DFT results

Task: estimate the r2SCAN+rVV10 result for C10H26Cl2N6NiO8 (P-1, #2).
Answer: volume 8.9 Å³/atom
In experiments on it, the volume is 9.46 Å³/atom (293 K, diffraction).

Task: estimate the r2SCAN+rVV10 result for PuCaCs2I6 (Fm-3m, #225).
Answer: volume 47.6 Å³/atom

Q: What does DFT-r2SCAN give for InLiAs2O7 (C2, #5)?
A: The volume is 12.7 Å³/atom.

Task: estimate the DFT-r2SCAN result for AuAg5Mg6 (Cmmm, #65).
Answer: volume 17.9 Å³/atom